GGA-PBEsol gives the (001) surface of WMo (space group Pmmm) (6.7 Å film) a workfunction of 4.8 eV.
PBE+D3(BJ) gives InGaSe2 (space group P-3m1) a cell parameter a of 3.893 Å, a unit-cell parameter c of 16.41 Å, a D_calc of 5.279 g/cm3, an average nearest-neighbor distance of 2.572 Å and a mean layer spacing of 8.206 Å.
PBE+D3 gives ZB indium monoarsenide (remark: doubtful) a Hill shear modulus of 23.37 GPa, a Young's modulus (Voigt–Reuss–Hill average) of 60.73 GPa, an elastic modulus C11 of 70.70 GPa, an elastic modulus C12 of 40.28 GPa, an elastic modulus C44 of 31.17 GPa and an isotropic Poisson ratio (VRH) of 0.299. In the lab, it shows a shear modulus of 31.4 GPa (zincblende, isotropic polycrystal average), a Young's modulus of 74 GPa, a C11 of 83.29 GPa, a C12 of 45.3 GPa (cubic ZnS structure), a C44 of 39.6 GPa (single crystal, 300 K) and a Poisson's ratio of 0.3.
GGA-PBEsol gives the (11-20) surface of CdZn2SSe2 (space group P3m1) (4.0 Å slab) a computed band gap of 2.3 eV.
PBE+D3(BJ) predicts that Cl(Se) (site 4 of 7) in Al8Se7S (space group P3m1) (substitution level 1/28) has an energy of substitution of 0.5 eV.
GGA-PBEsol gives In(Mg) (site 2 of 2) in Mg2Zn5O7 (space group R3m) (substitution level 1/6) (remark: doubtful) a computed maximum gap around the Fermi energy of 0.464 eV.
GGA-PBE predicts that a two-dimensional structure of SnGeSe2 (remark: doubtful) has a valence band maximum below the vacuum level of 4.7 eV.
LDA gives Al(Si) (site 2 of 2) in GeSi5N8 (space group I-4) (substitution level 1/10) a cell spin magnetic moment of 0.999 μ_B and a maximum atom-resolved spin moment of 0.085 μ_B.